Crystal; Space group; Case; Theory; Volume [Å3/atom]; measured
Mn3IrSi; P213; -; DFT-r2SCAN; 13.9; -
tetragonal CsOH·2H2O; I4mm; -; r²SCAN+rVV10; 10.7; CsH5O3 (Pca21): volume = 11.31 Å³/atom (diffraction)
monoclinic LaCN2Cl; P2_1/m; -; DFT-r2SCAN; 16.1; volume = 15.92 Å³/atom (diffraction)
trigonal ScCuS2; P-3m1; -; DFT-r2SCAN; 16.8; ScCuS2 (P3m1): volume = 18.40 Å³/atom (diffraction)
R8 Si; -; -; DFT-PBE; 18.2; Si (Fd-3m): volume = 20.02 Å³/atom (diffraction)
monoclinic Fe2SrTeF4; C2; -; r²SCAN+U; 17.6; -
Sr3LaCrTc3O12; P1; -; r²SCAN+U; 12.2; -
rhombohedral V3Ti4C2N5; R-3m; -; DFT-r2SCAN; 9.2; -
monoclinic Hf3Ca2O8; C2/m; -; DFT-r2SCAN; 14.1; -
triclinic U4CaO13; P-1; spin polarization neglected; DFT-r2SCAN; 14.8; -
monoclinic CuSbF5; P2_1; -; DFT-r2SCAN; 15.7; -
rhombohedral Ti3AlTlO8; R-3m; -; r²SCAN+rVV10; 15.2; -
Na2Li3Ta5S10; R3m; -; DFT-r2SCAN; 16.5; -
orthorhombic ordered Mg0.5Zn0.5RuGaGe; Pmn2_1; -; DFT-r2SCAN; 17.5; -
CaMgAsH; P3m1; -; DFT-PBE; 19.7; -
half-Heusler BiAuCa; -; -; r²SCAN+rVV10; 27.0; volume = 26.80 Å³/atom (diffraction)
LiCdGa3Sb4; I222; -; r²SCAN+rVV10; 27.1; -
cubic VK4Br6; Im-3m; -; r²SCAN+U+rVV10; 35.1; -
Tl2Mn(SeO3)2; R-3m; -; DFT-r2SCAN; 16.3; -
cubic Ag3KF4; Pm-3m; -; DFT-r2SCAN; 15.6; -
LaMnH3; P4/mmm; -; DFT-r2SCAN; 11.1; -
cubic ordered Cs0.5Rb0.5Cl; Fm-3m; -; DFT-PBE; 34.9; -
PbGeO3; P-31c; -; r²SCAN+rVV10; 15.0; PbGeO3 (R-3): volume = 17.08 Å³/atom (293 K, diffraction)
trigonal TiBeN2; P3m1; -; r²SCAN+rVV10; 8.8; -